DFT results

CdZn3Se4 (I-42m) was studied in HSE06, where its computed smallest valence-to-conduction band separation at the same k-point equals 2.16 eV. As measured, CdZn3Se4 (alloy, F-43m) has a band gap of 2.46 eV (film, 15 K, photoluminescence).
half-Heusler MnPtSn was studied in r²SCAN, where its cell volume per atom equals 20 Å^3/atom. In the lab, it shows a volume of 20.48 Å³/atom (diffraction).
Sb3ScTe6 (No. 166) was studied in r2SCAN+rVV10, where its shear modulus equals 19 GPa and its Young's modulus equals 47 GPa.
Within r²SCAN, Ag2CdSiTe4 (No. 82) is found to have a shear modulus of 14 GPa and a Young's modulus of 39 GPa.